Task: estimate the r²SCAN0 result for powellite (calcium molybdenum oxide).
Answer: high-frequency relative permittivity 3.43

Q: What does revPBE give for terbium(III) phosphate (I41/amd)?
A: The high-frequency relative permittivity is 3.26.

Task: estimate the PBE0 result for phenacite (beryllium orthosilicate).
Answer: high-frequency relative permittivity 2.70

Q: What does revPBE give for double perovskite strontium yttrium tantalate?
A: The high-frequency relative permittivity is 4.32.

Q: What does revPBE+D3 give for ZnSm2BaO5 (Pnma)?
A: The high-frequency relative permittivity is 4.64.

Task: estimate the hybrid DFT (HSE06) result for chalcopyrite CuGaSe2 (I-42d).
Answer: high-frequency relative permittivity 7.61
Measurements on CuGaSe2 (I-42d) find an electronic permittivity of 7.3 (chalcopyrite, from refractive index squared).

Q: What does HSE06+D3 give for spinel CdCr2O4 (Fd-3m)?
A: The high-frequency relative permittivity is 4.44.
Experiment gives it an electronic permittivity of 4.6 (cubic spinel, single crystal, infrared reflectivity fit).

Task: estimate the HSEsol result for scheelite lithium gadolinium tetrafluoride.
Answer: high-frequency relative permittivity 2.26

Q: What does BLYP give for α′-V2NaO5?
A: The high-frequency relative permittivity is 6.78.
As measured, V2NaO5 (Pmmn) has an electronic permittivity of 7.7 (single crystal, along b, 300 K, oscillator fit to infrared reflectivity).

Task: estimate the DFT-PBE result for Bi12GeO20 (I23).
Answer: high-frequency relative permittivity 6.17

Q: What does DFT (r2SCAN) give for Ba4NaSb3O12 (Im-3m) (on the r2SCAN+rVV10 structure)?
A: The high-frequency relative permittivity is 3.98.

Q: What does revPBE+D3 give for zinc tantalate (P42/mnm)?
A: The high-frequency relative permittivity is 5.52.